Simulation summary

| Compound | Space group | System | Functional | Remark | Result | experiment |
|---|---|---|---|---|---|---|
| CuAl$_2$S$_4$ | R3m | two-dimensional (2D) nanosheet, 1-layer | PBE+D3(BJ) | doubtful | E$_{vac}$ − E$_F$ 6.61 eV | - |
| CuAu-ordered AlGaN$_2$ | - | Ge$_\text{N}$ defect, 1 out of 16 | DFT (LDA) | - | total magnetic moment per cell 0.969 Bohr magnetons; largest single-site spin moment (m$_{max}$) 0.267 Bohr magnetons | - |
| YLuAl2O6 | R32 | - | MACE-MPA-0 (machine-learned potential) | - | highest Γ-point phonon frequency of the simulation cell 753.7 1/cm | - |
| Au2CuSn | P4mm | (110) surface, 5.0 Å film | DFT (r2SCAN) | doubtful: it includes the strain energy of another functional's geometry | E$_{surf}$ 0.57 J/m^2 | - |
| W$_2$MoSi$_6$ | C2/m | neutral V$_\text{W}$ defect, supercell size: 27 atoms, reference: pure elements | DFT (PBE) | - | formation enthalpy 3.14 eV | - |
| cubic strontium titanium trioxide | Pm-3m | - | hybrid DFT (HSE06) | - | computed energy band gap 3.33 eV | band gap 3.2 eV (cubic perovskite) |
| CoPtGeSi(100) surface | Pmn2$_1$ | t$_{film}$ = 3.5 Å | DFT (PBEsol) | - | average nearest-neighbor distance 2.313 angstrom; film thickness (nucleus to nucleus) 2.894 angstrom; shortest interatomic distance 2.260 angstrom | - |
| ZrTiS$_4$ | Cmmm | - | DFT (PBEsol) | - | volume per atom 20.8 Å³/atom | - |
| TaMoN(100) surface | P4/nmm | t$_{film}$ = 7.7 Å | PET-MAD-S 1.6 (machine-learned potential) | - | E$_{surf}$ 3.39 J/m^2 | - |
| elemental sulfur(001) surface | Pm-3m | t$_{film}$ = 5.1 Å | DFT (PBE) | - | E$_{vac}$ − E$_F$ 5.60 eV | S (Fddd): work function 5.4 eV |
| CdSnO3 | C2/m | - | DFT (PBEsol) | - | formation energy per atom -1.42 eV per atom | - |
| InGa$_5$N$_6$ | R3 | - | DFT (PBEsol) | - | volume per atom 12.0 Å³/atom | - |
| VSn$_2$S$_3$Se$_3$ | Cm | - | PBE+D3(BJ) | - | volume per atom 22.1 Å³/atom | - |
| TaVWSi6 | I4mm | (110) surface, 6.8 Å film | DFT (PBEsol) | - | average nearest-neighbor distance 2.539 angstrom; film thickness (nucleus to nucleus) 4.636 angstrom; shortest interatomic distance 2.452 angstrom | - |
| InGaSbAs | Pm | - | DFT (PBE) | - | average distance from Sb to its 4 nearest neighbors 2.751 angstrom; average distance from As to its 4 nearest neighbors 2.631 angstrom | - |
| MgSnAs2 | R3m | (11-20) surface, 6.5 Å film | DFT (PBE) | - | E$_{surf}$ 0.51 J/m^2 | - |
| K$_5$Ca$_2$P$_3$ | I4/mmm | - | DFT (PBEsol) | - | hole eff. mass (directional harmonic avg.) 0.661 m₀ | - |
| Sb$_4$Se$_3$S$_3$ | P2/m | - | optB88-vdW | - | volume per atom 26.9 Å³/atom | - |
| BeZn3S4 | P-43m | - | GW (G0W0@PBEsol) | - | computed energy band gap 3.76 eV | - |
| ZnCdGaAl3O8 | R3m | neutral Al vacancy, 28-atom cell, from the pure elements | DFT (PBEsol) | - | formation enthalpy 11.58 eV | - |
| AlBN$_2$ | P3m1 | - | DFT (PBE) | - | lattice parameter a 2.870 angstrom; unit-cell edge length c 4.682 angstrom | - |
| GaAlNP(11-20) surface | R3m | t$_{film}$ = 5.3 Å | DFT (PBE) | - | VBM depth below vacuum 5.27 eV | - |
| InGa$_3$Al$_2$P$_6$ | P1 | - | DFT (PBE) | - | hole eff. mass (directional harmonic avg.) 0.246 m₀; ΔE$_{mix}$ vs. Imm2 Ga$_2$AlP$_3$ and Imm2 In$_2$AlP$_3$ 7.335 meV/atom | - |
| Ga$_3$AlB$_2$P$_6$ | Cm | - | PET-OMAD-S (machine-learned potential) | - | formation energy per atom -0.28 eV per atom | - |
| D023 zirconium trialuminide(100) surface | I4/mmm | t$_{film}$ = 6.0 Å | MS2 | - | density of states N(E) averaged over approximately E$_F$ ± 0.2 eV 0.669 states/eV per atom | - |
| WPI | P63mc | sheet, 3 layers | PBE+D3(BJ) | - | average nearest-neighbor distance 2.558 angstrom; distance between the outermost atomic planes 15.99 angstrom; average layer spacing d$_{avg}$ 6.232 angstrom | - |
| ordered In0.25Ga0.25Al0.5N | I-4 | (100) surface, 11.5 Å thick film | HSE06@PBE | - | electron affinity 4.20 eV | - |
| BaSr2Ti3O9 | P3m1 | - | r2SCANh | doubtful: it includes the strain energy of another functional's geometry | ΔE$_{mix}$ vs. R3m BaTiO$_3$ and R3m SrTiO$_3$ 7.669 meV/atom | - |
| ScIn$_2$GaO$_6$ | R3 | - | WC | - | electron effective mass 0.27 m₀ | - |
| NaNCO | R3m | (11-20) surface, 5.2 Å film | DFT (PBE) | - | computed lowest direct band-gap energy E$_{dir}$ 4.460 eV | - |
| spinel cadmium indium oxide | Fd-3m | - | MACE-MPA-0+D3(BJ) (machine-learned potential) | - | volume per atom 14.2 Å³/atom | volume 13.75 Å³/atom (diffraction) |
| lanthanum monoantimonide | - | thin (001)-oriented layer, thickness: approx. 13 Å | DFT (PBE) | - | lattice parameter a 4.627 angstrom; average nearest-neighbor distance 3.231 angstrom; distance between the outermost atomic planes 9.903 angstrom | - |